According to CAM-B3LYP, GaScAg2S4 [I-42m, No. 121] has a calculated smallest direct gap of 5.286 eV.
At the DFT-r2SCAN level, ε-Bi2O3 shows a hole mass (harmonic mean over directions) of 0.859 m_e.
At the DFT-PBEsol level, Al3Co4Ti [P4/mmm, No. 123] (+2.4% biaxial strain in (110), no Poisson relaxation) shows a calculated band gap of 0.0 eV.
At the DFT-PBEsol level, NbGeC2 [P3m1] shows a volume of 13 Å³/atom.
At the DFT-PBEsol level, Pt3Au4 [Imm2, No. 44] (in the unit cell of Ru4Pt3) shows a density of states within about 0.2 eV of the Fermi level of 0.660 states/eV per atom.
At the WC level, MAX-phase AlCr2C shows a density of states within about 0.2 eV of the Fermi level of 0.814 states/eV per atom.
According to DFT (LDA), Ge2H12B2N2 [P21/c, No. 14] (at p = 1 GPa) has a hole mass (harmonic mean over directions) of 1.325 m_e.
At the DFT-HSE06 level, NbHf2TiO8 [C222, No. 21] shows a calculated band gap of 1.6 eV.
At the HSE06+D3(BJ) level, C8H6F3NO [P-1, No. 2] (at p = 3 GPa) (remark: without LO-TO splitting) shows a highest zone-center phonon of 3499 cm-1.
At the rigid-ion Morse (force field) level, Zn2MgO3 [I-4m2, No. 119] (+1% (110) biaxial strain) shows an energy relative to the unstrained cell of 0.500 meV/atom and a mean in-plane stress, positive in tension of 0.664 GPa.
At the TASK level, MnN2S2 [P-3m1] shows a magnetic moment of 0.6 μB/atom.
At the DFT-r2SCAN level, HfSr2O4 [I4/mmm, No. 139] (at p = 15 GPa) shows a lattice constant a of 3.960 Å, a lattice constant c of 12.37 Å, a density of 7.153 g/cm³, a mean distance to the nearest neighbour of 2.097 Å and a mean distance from the Hf site to its 6 nearest neighbours of 2.005 Å.
According to r2SCAN+rVV10, Ba4Pd [Pm-3m] (remark: doubtful: it includes the strain energy of another functional's geometry) has a formation energy of -0.2 eV/atom.
According to CHGNet 0.3.0 (machine-learned potential), Sn5SiC4 [Cm, No. 8] (at p = 16 GPa) has a volume of 15 Å³/atom.
According to DFT-r2SCAN, AsSe2 [R-3m, No. 166] (in the unit cell of SbSe2) has a calculated band gap of 0.0 eV.
At the HSE06+D3 level, SiSe2 [Ibam, No. 72] (+1.5% uniaxial strain parallel to [100]) shows a lattice constant a of 5.973 Å, a lattice constant b of 10.32 Å, a lattice constant c of 5.854 Å, a density of 3.424 g/cm³, a mean distance to the nearest neighbour of 2.275 Å and a shortest distance from Si to its first shell of neighbours of 2.275 Å. Experimentally, SiSe2 (Ibam) has a = 5.76, b = 6.03, c = 9.76 Å (diffraction, on the paper's own axes). Experimentally, unstrained SiSe2 (Ibam) has a density of 3.65 g/cm³.
According to PET-OMat-S (machine-learned potential), Cd2Co2AuRhTa2 [P-4m2, No. 115] (+1% (110) biaxial strain) has an energy relative to the unstrained cell of 2.512 meV/atom and a mean in-plane stress, positive in tension of 2.520 GPa.
At the DFT-PBEsol level, Zn2BeMg2Te5 [I-4m2, No. 119] (-1.6% uniaxial strain parallel to [110]) shows an energy relative to the unstrained cell of 0.869 meV/atom and a uniaxial stress, positive in tension of -0.540 GPa.
According to DFT-r2SCAN, HgSnPbSe3 [Imm2, No. 44] has a density of 7.879 g/cm³, a mean distance to the nearest neighbour of 2.901 Å, a lattice constant a of 4.222 Å, a lattice constant b of 6.055 Å, a lattice constant c of 12.59 Å and a mean distance from the Hg site to its 6 nearest neighbours of 2.946 Å.
At the AM05 level, RuCoPt2Al6 [P3m1] shows a volume of 15 Å³/atom.
At the DFT-PBEsol level, Ta3O8 [Pmma, No. 51] (-1.5% uniaxial strain parallel to [010]) shows a volume of 13 Å³/atom. When unstrained Ta3O8 (Pmma) is measured, the volume is 13.02 Å³/atom (diffraction).
At the PET-OMat-S (machine-learned potential) level, Co4Ni3 [Cm] shows a volume of 11 Å³/atom.
At the r2SCAN-L level, Al5NiMoTi [Pmm2, No. 25] shows a reflectance at 589 nm of 46.81 %, a refractive index at 589 nm of 3.345, an extinction coefficient at 589 nm of 2.506, a refractive index at 193 nm of 1.434 and an extinction coefficient at 193 nm of 3.038.
According to HSE06+D3(BJ), C24H22N2O4 [P-1, No. 2] (at p = 1.5 GPa) has a lowest optical phonon at the zone centre (negative if imaginary) of 37.91 cm⁻¹.
According to DFT-r2SCAN, Ni2WTaHf2Si6 [Cm, No. 8] has a formation energy of -0.4 eV/atom.
At the SCAN+rVV10 level, Mo2TaSi3C6 [P3m1, No. 156] shows a formation energy of 0.1 eV/atom.
According to PET-OMAD-S (machine-learned potential), GaZn3Sr [I4mm, No. 107] (+1.5% biaxial strain in (110), no Poisson relaxation) has an energy relative to the unstrained cell of 3.294 meV/atom and a mean in-plane stress, positive in tension of 1.742 GPa.
At the HSE06+D3(BJ) level, C12H24MnN6O2S4 [P21/c, No. 14] (at p = 4 GPa) shows a calculated band gap of 4.0 eV.
According to DFT-PBEsol, SnZrSe2S2 [P-4, No. 81] (at p = 1.5 GPa) (remark: doubtful) has a hole mass (harmonic mean over directions) of 1.153 m_e.
At the DFT (LDA) level, Cd2ZnS2Se [Cmc21] shows a hole mass (harmonic mean over directions) of 0.350 m_e.
At the r2SCANh level, C34H42N6NiS4 [P-1, No. 2] shows a calculated band gap of 1.2 eV.
At the DFT (LDA) level, niccolite (NiAs) (+0.75% (0001) biaxial strain) shows a density of states within about 0.2 eV of the Fermi level of 0.576 states/eV per atom, a mean Fermi velocity of 5.386 10⁵ m/s, an energy relative to the unstrained cell of 1.118 meV/atom and a mean in-plane stress, positive in tension of 1.868 GPa.